copper metavanadate (P-1) | HSE06 (remark: the magnetic order is undecided) | maximum on-site magnetic moment: 0.76 Bohr magnetons | magnetization: 0.10 T; vs measured: ordered moment = 0.72 μB (triclinic, for Cu, 0 K, powder neutron diffraction with NMR extrapolation)